Simulation summary

| Crystal | Symmetry | System | Functional | Cell volume per atom [Å³ per atom] | experimental value |
|---|---|---|---|---|---|
| rhombohedral Cd5S4Se | #160 | -0.5% biaxial strain in the (0001) plane | Stillinger-Weber (force field) | 25.2 | - |
| monoclinic gold cadmium indium selenide AuCd2InSe4 | #8 | - | vdW-DF-C09 | 27.7 | - |
| SrS | Pm-3m | at 3 GPa | SevenNet-l3i5 (machine-learned potential) | 23.5 | SrS (Fm-3m) at ambient pressure: volume 27.26 Å³/atom (diffraction) |
| cubic lead oxide PbO | #216 | - | LDA | 20.9 | PbO (P4/nmm): volume 19.63 Å³/atom (78 K, diffraction) |
| Cd3Zn3S2Se4 | Pm | - | r2SCAN | 24.5 | - |
| C5H14ClN3 | P21/c | at 4 GPa | vdW-DF3-opt2 | 7.1 | C5H14ClN3 (P21/c) at ambient pressure: volume 8.91 Å³/atom (120 K, diffraction) |
| rhombohedral magnesium lead sulfide MgPb3S4 | #166 | - | PBEsol | 23.6 | - |
| Cs2LiBiCl6 | Fm-3m | - | PET-OMAD-S (machine-learned potential) | 28.8 | - |